Simulation summary

According to our DFT code (PBEsol), MgO: MgO with 3 N added, in charge state +1, structure b04638 has a total energy change from the initial state of -4.43 eV.

At the r²SCAN with independent particles and G0W0's gap, where absorption reaches 1 per μm level, Li2ZnSiO4 (Pc) (gap: G0W0, wavelength: 589, thickness: 500) (remark: by direct transitions alone, 0.40 eV above the indirect gap) shows a photon energy at which the absorption coefficient reaches 1 μm⁻¹ of 7.68 eV.

At the r2SCAN meta-GGA level, the (100) surface plane of Cr3Si-type trimolybdenum silicide shows a workfunction of 4.4 eV.

According to r²SCAN+rVV10, the (210) surface plane of half-Heusler lanthanum platinum bismuthide has an E_surf of 1.1 J m⁻².

According to r2SCAN meta-GGA, Si: the Si(001) surface with 3 Cl added and 2 Si removed, structure 308fe4 has a total energy change from the initial state of -0.45 eV.

At the r2SCAN meta-GGA level, the (101̄) surface plane of tantalum diphosphide (TaP₂) (C2/m, #12) shows a workfunction of 5.3 eV.

At the r2SCAN meta-GGA level, ZrSi3 (Cmcm) (no spin) shows a ΔEf of -0.3 eV per atom.

At the HSE06 hybrid DFT level, double perovskite LiLa₂NbO₆ shows a computed min. direct gap of 5.17 eV.

At the r2SCAN meta-GGA level, K₂NiH₄ (I4/mmm, #139) shows a ΔEf of -0.3 eV per atom.

At the r2SCAN meta-GGA level, ordered Cs₀.₂₅Li₀.₇₅F (P6̄2c, #190) shows an ε_elec from r2SCAN of 1.95.

At the RPBE level, Pt₃Au on the Pt(111) substrate at a temperature of 25 °C and a pressure of 1000 Pa shows an energy change of the most favourable swap with the second atomic layer of 0.39 eV, an activation barrier for the O + H reaction of 1.03 eV and a forward activation energy of the OH + H step of 0.29 eV.

At the r²SCAN+rVV10 level, Be3Te2I2 (I-42d) shows a ΔEf of -0.5 eV per atom.

According to r²SCAN+rVV10, CeNiBi (P6₃/mmc, #194) has a ρ of 9.49 g/cm³, a ΔE vs. competing phases of 151 meV atom⁻¹, an E_coh per atom of 4.55 eV per atom and a DOS at the Fermi level of 0.39 per eV per atom.

At the r2SCAN meta-GGA level, the (001) surface plane of CsPd₅Pb₃ (P4/mmm, #123) shows an E_surf of 0.3 J m⁻².

At the r2SCAN meta-GGA level, Rh3Zn2Ge (Cmcm) shows a ρ of 10.60 g/cm³, a ΔE vs. competing phases of 5 meV atom⁻¹, an E_coh per atom of 4.41 eV per atom and a DOS at the Fermi level of 0.23 per eV per atom.

According to HSE06 hybrid DFT, NdPaN₂Se (P2/m, #10) (remark: 4f levels left out) has a computed band gap of 2.2 eV.

According to r²SCAN+rVV10, KNbS₂ (P6₃/mmc, #194) has an average volume per atom of 20 Å³/atom. Measurements on it find a volume of 19.65 Å³/atom (diffraction).

At the r2SCAN meta-GGA level, LaThB₂C₂ (P2₁/m, #11) shows a total magnetic moment per atom of 0.0 μB per atom.

According to HSE06 hybrid DFT, ordered MgTe₀.₂₅S₀.₇₅ (P6̄m2, #187) has a computed min. direct gap of 1.76 eV.

According to our DFT code (r²SCAN), aluminum-doped 4H-SiC with a doping concentration of 10^17.8 cm⁻³, annealed at 1200 °C after growth at 1200 °C, an anion share of 1 and a hydrogen pressure of 10^−1 bar (remark: hydrogen from H2 or its compound with the anion, whichever gives it the lower chemical potential) has a decimal logarithm of the hole number density per cubic centimetre of 17.31 and a supersaturation expressed as a chemical potential difference of -0.874 eV.

At the VASP (PBEsol with hybrid band edges) level, a crystal of silicon grown at 1200 °C with indium impurities at a density of 10^17.25 cm⁻³ shows a decimal logarithm of the hole number density per cubic centimetre of 17.05, a common logarithm of the compensating charge per cubic centimetre of 13 and a log10 dopant solubility [cm^-3] of 17.68.

According to r²SCAN+rVV10, KTh₂N₃ (P3̄m1, #164) has a ρ of 7.98 g/cm³, a ΔE vs. competing phases of 2 meV atom⁻¹ and an E_coh per atom of 6.16 eV per atom.

According to GGA-PBE, the (210) surface plane of LiYSn (F4̄3m, #216) has an E_surf of 0.8 J m⁻².

According to r²SCAN+rVV10, ErLuCl₆ (R3̄, #148) has an average volume per atom of 26 Å³/atom.

According to r2SCAN meta-GGA, PdAs2 (Pa-3) has a computed band gap of 0.0 eV.

According to r²SCAN+U, La2CeO4S (R-3m) has a total magnetic moment per atom of 0.0 μB per atom.

According to r2SCAN meta-GGA, YOsSi (P4/nmm) has an average volume per atom of 19 Å³/atom.

According to r2SCAN meta-GGA, MgInZr₄N₃ (P3m1, #156) has a total magnetic moment per atom of 0.0 μB per atom.

At the r²SCAN+rVV10 level, Be9H4O7 (I-4m2) shows a ρ of 2.26 g/cm³, a ΔE vs. competing phases of 54 meV atom⁻¹ and an E_coh per atom of 5.30 eV per atom.

At the GGA-PBE level, the (010) surface of La2YIr3Sn3 (Amm2) shows a workfunction of 2.9 eV.

At the r²SCAN+rVV10 level, Tl2PdCl4 (P4/mmm) shows a ΔEf of -1.0 eV per atom.

According to the Bethe-Salpeter equation (on r²SCAN's bands), sulvanite-type copper tantalum sulfide (gap: HSE06) has a BSE-calculated electron–hole binding energy of the lowest-lying spin-singlet exciton of 0.488 eV, an E(first bright exciton) − E(S1) of 173 meV, a splitting between the lowest singlet and the first non-dark singlet of 51 meV and a ΔEST of 199.5 meV.